compound & symmetry & case & method & remark & result & experiment \\
\hline
Co2VSi & Fm-3m, no. 225 & - & DFT-PBE & - & ρ 7.16 g/cm³; energy above the convex hull of competing phases 32 meV atom⁻¹; cohesive energy 5.43 eV per atom; electronic density of states at the Fermi level N(EF) 0.89 per eV per atom & - \\
CsRbAgF6 & I-4m2 & - & DFT-r2SCAN & - & first-step weight loss due to F2 release 2.9 % & - \\
ReIr3 & Pm-3m, no. 221 & - & DFT-PBE & - & ρ 21.79 g/cm³; cohesive energy 7.56 eV per atom; electronic density of states at the Fermi level N(EF) 1.00 per eV per atom & - \\
Ni2O(PO4) & I41/amd, no. 141 & - & DFT-r2SCAN & - & ΔEf -1.71 eV per atom & - \\
LiSbSe2 & P-3m1, no. 164 & - & HSEsol & - & magnetization M 0.00 μ_B/atom & - \\
NaAl(CO3)2 & C2/c, no. 15 & - & r2SCAN+rVV10 & - & ΔEf -2.11 eV per atom & - \\
NbN & Fm-3m & - & DFT-r2SCAN & - & ρ 8.27 g/cm³; cohesive energy 6.72 eV per atom; electronic density of states at the Fermi level N(EF) 0.43 per eV per atom & density 8.47 g/cm³ (cubic, 298 K), cohesive energy 7.405 eV per atom (NaCl type) \\
Pb(BF4)2 & P-3m1, no. 164 & - & DFT-HSE06 & - & calculated smallest valence-to-conduction band separation at the same k-point 7.70 eV & - \\
SrCu2(BO3)2 & I-42m, no. 121 & - & DFT-r2SCAN & - & volume 12.3 Å3/atom & volume 12.21 Å³/atom (100 K, diffraction) \\
Cr3Si11O16Se9 & P-3m1, no. 164 & - & r2SCAN+rVV10 & - & ΔEf -2.10 eV per atom & - \\
Gd2MoRu3 & P63/mmc & - & DFT-r2SCAN & - & ΔEf -0.22 eV per atom & - \\
Mg2MnO3 & P-3m1, no. 164 & double counting: following, kelvin: 600 & PBEsol+DMFT at 600 K, paramagnetic & - & paramagnetic bandgap Eg calculated with DMFT 4.5 eV; largest long-time local moment (z component, paramagnetic DMFT) 4.8 Bohr magnetons; maximum DMFT instantaneous local moment √⟨m_z²⟩ 4.85 Bohr magnetons & - \\
Ni2In-type CaH2 & - & - & AFQMC on cohesion (against r2SCAN) & - & ΔE_coh (AFQMC − DFT) -0.12 eV per atom & - \\
BaBeAsH & P4/nmm, no. 129 & NM calculation & DFT-PBE & - & ΔEf -0.59 eV per atom & - \\
Rb3FeO3 & P21/m, no. 11 & - & DFT-r2SCAN & - & ΔEf -1.51 eV per atom & - \\
SrMg2P2 & P-3m1 & - & LAK & - & ΔEf -1.12 eV per atom & - \\
MnF3 & I4/mcm & - & r2SCAN+U & - & magnetization M 1.00 μ_B/atom & - \\
FeNbI7 & Cm, no. 8 & - & r2SCAN+U & the magnetic order is undecided & magnetization M 0.00 μ_B/atom & - \\
Cr2CuH2 & I4/mmm, no. 139 & double counting: fixed, kelvin: 600 & PBEsol+DMFT at 600 K with a fixed double counting & - & magnetic-ion PDOS normalized to the total DOS at the poorer DMFT gap edge (0 when the gap is absent or determined by a wide band) 0.0 % & - \\
Li2FeO3 & C2/c, no. 15 & - & r2SCAN+U & - & E(lowest non-FM order) − E(FM) -15 meV per magnetic atom & - \\
double perovskite Sr2NiMoO6 & I4/m, no. 87 & - & r2SCAN+U & - & ΔEf -2.50 eV per atom & formation enthalpy -2418 kJ/mol (powder, 298.15 K, drop solution calorimetry) \\
AuClF & P-1, no. 2 & - & r2SCAN+rVV10 & - & ΔEf -0.76 eV per atom & - \\
Ag5Pb2O6 & C2/m, no. 12 & - & DFT-PBEsol & - & ΔEf -0.39 eV per atom & - \\
MnFeNi2 & P4/mmm, no. 123 & - & DFT-r2SCAN & - & ΔEf -0.14 eV per atom & - \\